We ran DFT (LDA) on cubic KTaO3 and found that its compressional wave velocity vp is 7.42 km/s, its transverse sound speed cT is 4.32 km/s and its TD is 610 K. In the lab, KTaO3 (Pm-3m) shows a Debye temperature of 594 K (cubic perovskite, from elastic constants). We ran optB88-vdW on NaCrSi2O6 in C2/c and found that its unit-cell parameter a is 9.648 Å, its cell length b is 8.727 Å, its c-axis length is 5.293 Å and its β is 107.35 degrees. When it is measured, a = 9.579, b = 8.722, c = 5.267 Å (single crystal, 297 K, single-crystal X-ray diffraction, on the paper's own axes). We ran r²SCAN+D4 on tetragonal BaMn2Sb2 in I4/mmm and found that its spin moment at the Mn site is 4.13 μ_B. Measurements on it find an ordered moment of 3.83 μB (tetragonal ThCr2Si2-type, single crystal, for Mn, 6 K, single-crystal neutron diffraction). When δ-Y2S3 in P2_1/m is calculated with RPBE, the unit-cell parameter a is 10.298 Å, the cell length b is 4.083 Å, the c-axis length is 17.867 Å and the β is 98.59 degrees. We ran revPBE+D3 on tetragonal Sr2ZnSn2OS6 in P-42_1m and found that its unit-cell parameter a is 9.613 Å and its c-axis length is 6.301 Å. When it is measured, a = 9.664, c = 6.33 Å (tetragonal). We ran DD-r²SCANH with spin-orbit coupling on monoclinic SrMgF4 in P2_1 (single point on the r2SCAN geometry) and found that its calculated E_gap is 12.75 eV. When orthorhombic BaCoF4 in Cmc2_1 is calculated with HSE06+D3, the formation energy per atom is -3.31 eV per atom. We ran r²SCAN-L on orthorhombic ZrSi2 in Cmcm and found that its formation energy per atom is -0.58 eV per atom. When it is measured, the formation enthalpy is -159.41 kJ/mol, or -0.55073 eV/atom (298 K). We ran DFT-PBEsol on CuB2O4 in I-42d (on the r2SCAN structure) (remark: on the structure from r²SCAN) and found that its electronic dielectric constant is 5.12. We ran r²SCAN0 on monoclinic Sm2Mn3Sb4S12 in C2/m (remark: in its own antiferromagnetic order; 4f moments left out) and found that its magnetic moment is 0.00 μB per atom. We ran rev-vdW-DF2 on phenacite (Be2SiO4) and found that its isotropic shear modulus is 95.6 GPa, its tensile modulus (isotropic) is 244 GPa, its Poisson's ratio (polycrystalline average) is 0.274, its C11 is 312 GPa, its C12 is 135 GPa and its C13 is 86.3 GPa. As measured, it has a shear modulus of 98.9 GPa (phenacite, single crystal, 298 K, isotropic average), a C11 of 341.9 GPa (phenacite, single crystal, 298 K), a C12 of 148 GPa (phenacite, single crystal, 298 K) and a C13 of 136 GPa (phenacite, single crystal, 298 K). When Heusler Ni2HfAl is calculated with r²SCAN+D3, the unit-cell parameter a is 6.014 Å. Experimentally, it has a = 6.08 Å. When chalcopyrite ZnGeP2 in I-42d is calculated with DFT-PBE (remark: the highest polar mode's), the Γ-point TO mode frequency is 373 1/cm. We ran optB86b-vdW on A15 Ti3Ir in Pm-3n and found that its volume is 15.4 Å³ per atom. Experimentally, it has a volume of 15.64 Å³/atom (diffraction). We ran DFT-PBEsol on chalcopyrite CuAlSe2 and found that its unit-cell parameter a is 5.555 Å and its c-axis length is 11.031 Å. Experimentally, it has a = 5.61 Å (298 K). We ran DFT-PBEsol on monoclinic CaAlSiN3 in Cc and found that its formation energy per atom is -1.43 eV per atom.